Simulation summary

Calculations on tetragonal V2AsPO8 (No. 82) (same cell size and shape as Al2AsPO8) with LDA+U yield a calculated bandgap of 2.19 eV.
With r2SCAN+D3(BJ), we obtain for monoclinic Mo2W2S3Se5 (No. 8) ((100) biaxial strain, ε = +2%) a distance from S to its farthest first-shell neighbor of 2.443 Å and a lattice strain Δd/d0 of the (100) planes of -0.800 %.
Calculations on hexagonal ReSn3S8 (No. 187) (same cell size and shape as Mo3ReS8) with WC yield a N(E) within ~0.4 eV of EF of 0.593 states/eV per atom.
With GGA-PBE, we obtain for Mn2Ir5GeP2 (Pbam) a formation energy per atom of -0.18 eV per atom.
Calculations on corundum-type In2O3 (No. 167) (+1% (10-10) biaxial strain, out-of-plane dimension fixed) with GGA-PBE yield an electron band mass of 0.13 m_0. In experiments on unstrained In2O3 (cubic, Ia-3), the electron mass is 0.3 m_e.
With PBE+D3, we obtain for In3NP2 (P3m1) (remark: doubtful: it includes the strain energy of another functional's geometry) a formation energy per atom of -0.02 eV per atom.
Calculations on monoclinic W2CoFeO8 (No. 3) ((001) biaxial strain, ε = +1%) with GGA-PBE yield a distance from Co to its farthest first-shell neighbor of 2.164 Å and a lattice strain Δd/d0 of the (001) planes of -0.745 %.
With GGA-PBEsol, we obtain for orthorhombic CuCa2O3 (No. 71) (+1.2% shear deformation between [001] and [100]) a calculated bandgap of 0.00 eV. In experiments on unstrained CuCa2O3 (Immm), the band gap is 1.7 eV (electron spectroscopy).
With GGA-PBEsol, we obtain for L10 FePt (P4/mmm) a N(E) within ~0.2 eV of EF of 0.644 states/eV per atom, an avg. Fermi velocity vF of 5.069 10⁵ m/s, a spin polarization near EF of -35.52 % and a maximum local spin moment of 2.851 Bohr magnetons. Experiment gives it an ordered moment of 2.8 μB (for Fe, by neutron diffraction, on a bulk sample).
With MACE-MPA-0 (machine-learned potential), we obtain for monoclinic Al4Ni3Pt (No. 6) a lowest zone-center optical phonon frequency (negative if imaginary) of 97.24 cm^-1.
With GGA-PBE, we obtain for Li6CTe (P-6m2) a V/N of 15.6 Å³/atom.
Calculations on monoclinic GeSi2N4 (No. 9) (-2.25% (001) biaxial strain, out-of-plane dimension fixed) with GFN1-xTB (tight binding) (remark: doubtful) yield a directional harmonic mean hole mass ⟨1/mh*⟩⁻¹ of 2.639 m_0.
Calculations on cubic double perovskite TaBiBa2O6 ((001) biaxial strain, ε = +1.6%) with GW (G0W0 from PBE) yield a calculated bandgap of 3.58 eV. Experimentally, TaBiBa2O6 (R-3) has a band gap of 3.2 eV (film, 40 nm, optical absorption).
With r²SCAN, we obtain for Hf2ZrNiSi4 (Pm) (+1% uniaxial strain along [010]) a N(E) within ~0.2 eV of EF of 0.459 states/eV per atom, a strain energy of 0.603 meV/atom and a uniaxial stress σ (positive in tension) of 1.404 GPa.
Calculations on Ga5PAs4 (R3m) with r²SCAN yield a directional harmonic mean hole mass ⟨1/mh*⟩⁻¹ of 0.147 m_0.
With GGA-PBE, we obtain for orthorhombic MgH2 (No. 74) (initial symmetry C2/m) a calculated minimum direct band gap of 4.683 eV.